First-principles data

When a two-dimensional crystal of SnGeBi4Se8 (#8) (layer count 2) is calculated with r2SCAN+D3(BJ) (remark: doubtful: the k-mesh, or the interpolation on it, may be too coarse), the work function is 5.8 eV.

We ran r2SCAN on the (0001) face of trigonal tellurium (#152) (d_slab = 10.0 Å) and found that its work function is 4.6 eV. Measurements on Te (P3121) find a work function of 4.95 eV.

When a (10-10)-cut slab of tantalum nitride (approximately 8 Å thick, with Mo on the outermost Ta sites) is calculated with PBE, the work function is 4.1 eV.

We ran PBE on the (100) surface of marcasite-type RuSb2 (Pnnm) (15.0 Å film) and found that its work function is 4.5 eV.